Computed values

1. Ba₂TiO₄ (space group P2₁/c): HSE06 enthalpy of formation -3.12 eV per atom [observed: formation enthalpy -2243 kJ/mol]
2. Th₅As₄Se (space group Immm): r2SCAN enthalpy of formation -1.64 eV per atom
3. PbZrO₄ (space group P2/c): HSEsol enthalpy of formation -2.22 eV per atom
4. Mg₂ZnS₃ (space group Cmc2₁): HSE06 enthalpy of formation -1.37 eV per atom
5. Mg₂HgZn₂Se₅ (space group I-4m2): r2SCAN+rVV10 enthalpy of formation -0.94 eV per atom
6. Mg₃Ag₅ (space group Cmmm): r2SCAN enthalpy of formation -0.16 eV per atom
7. warwickite MgScO(BO₃): r2SCAN enthalpy of formation -3.22 eV per atom
8. V6Ni16Si7 (space group Fm-3m): r2SCAN enthalpy of formation -0.50 eV per atom
9. Sc₆GeSe₅ (space group C2/m): PBEsol enthalpy of formation -1.59 eV per atom
10. NaTlO (space group P6₃mc): r2SCAN enthalpy of formation -1.06 eV per atom
11. PuIr₃B₂ (space group P6/mmm): r2SCAN enthalpy of formation -0.67 eV per atom
12. Sc₂Rh₆B (space group Fm-3m): r2SCAN enthalpy of formation -0.81 eV per atom